Simulation summary

## tetragonal SnCd3Se2Te2 (space group No. 99)
PET-OMat-S (machine-learned potential) results
remark: doubtful: it relaxed to a cell whose proportions differ from the given one's by over 8%
heat of formation: -0.4 eV/atom

## monoclinic In2Te2ClBr (space group No. 8)
r2SCAN+D3(BJ) results
V/N: 34 Å³ per atom

## tetragonal Y4Ac2O8IBr (space group No. 139), with the lattice vectors of Ac2La4O8IBr
DFT-PBEsol results
effective mass of electrons: 0.36 m_e

## tetragonal Cs2InCl5 (cesium indium chloride) (space group No. 123), uniaxial [100] strain of -0.5%
PET-OMat-S (machine-learned potential) results
V/N: 38 Å³ per atom

## Fe3Ir13 (space group Amm2)
DFT-PBEsol results
remark: without LO-TO splitting
maximum zone-center phonon frequency (no LO-TO splitting): 227 cm-1

## rhombohedral Sr2PtNiO6 (strontium platinum nickel oxide) (space group No. 148)
DFT-PBEsol results
remark: doubtful: the gap is so narrow that the bands may be crossed or inverted
calculated band gap: 0.0 eV

## Cr3AgO8 (space group C2/m)
TASK results
largest atomic spin magnetic moment: 2.833 Bohr magnetons

## rhombohedral LaAlS3 (lanthanum aluminum sulfide) (space group No. 167), uniaxial [1-100] strain of +1.5%
PET-MAD-S 1.6 (machine-learned potential) results
V/N: 21 Å³ per atom

## C15 Ni2Zr
WC results
density of states N(E) averaged over approximately E_F ± 0.2 eV: 1.051 states/eV per atom

## PtMn (space group P4/mmm)
LAK results
remark: doubtful: it relaxed to a cell whose proportions differ from the given one's by over 8%
V/N: 15 Å³ per atom
lab value: volume = 14.66 Å³/atom (diffraction)

## tetragonal Nb-Ag compound Nb2Ag (space group No. 139)
DFT-r2SCAN results
heat of formation: 0.1 eV/atom

## CoAg2Cu (space group P4/mmm), on the lattice of CoPt2Cu
rSCAN results
net spin moment: 0.5 μ_B/atom

## triclinic C6Al2Cl10N2S4 (space group No. 2)
rVV10 results
V/N: 22 Å³ per atom
lab value: volume = 22.63 Å³/atom (293 K, diffraction)

## tetragonal Ti-Pt-Cu compound TiPt9Cu2 (space group No. 139), I4/mmm ordered phase, 67% dissimilar pairs
DFT-PBEsol results
heat of formation: -0.4 eV/atom

## tetragonal Cs2CrF4 (cesium chromium fluoride) (space group No. 139)
HSEsol results
remark: not the ground state; doubtful
hole conductivity effective mass (directional harmonic mean): 4.641 m_e

## orthorhombic Ba2CdS3 (barium cadmium sulfide) (space group No. 62)
HISS results
calculated band gap: 3.4 eV

## orthorhombic Mn-Rh-Pt-Ni compound MnRhPtNi (space group No. 47)
DFT-r2SCAN results
remark: doubtful
V/N: 13 Å³ per atom

## hexagonal LaFCl2 (space group No. 194), (0001) in-plane biaxial strain of +1.6%
HSE12s results
calculated band gap: 6.1 eV

## orthorhombic Ga2BaSe2Te2 (space group No. 66)
DFT-PBEsol results
bulk modulus B_0: 27 GPa

## monoclinic Ag3HfBr7 (silver hafnium bromide) (space group No. 8)
DFT-HSE06 results
calculated band gap: 3.5 eV

## tetragonal Mn-Fe-Pd compound Mn5Fe2Pd7 (space group No. 123)
PET-OMat-S (machine-learned potential) results
remark: not the ground state
stiffness matrix element C11: 123.7 GPa
stiffness matrix element C12: 149.1 GPa
stiffness matrix element C13: 99.95 GPa
stiffness matrix element C33: 176.8 GPa
stiffness matrix element C44: 69.73 GPa

## PbHg3S2Se2 (space group Pmm2), Amm2 order
DFT-HSE06 results
V/N: 30 Å³ per atom

## triclinic IrLi2Br2Cl4 (space group No. 2), (001) in-plane biaxial strain of -1%
r2SCAN+D3(BJ) results
density of states N(E) averaged over approximately E_F ± 0.2 eV: 0.764 states/eV per atom
strain energy: 1.003 meV per atom
mean biaxial stress (tension positive): -0.673 GPa

## triclinic C4H5N3O5 (space group No. 2)
HSE06+D3(BJ) results
calculated band gap: 3.7 eV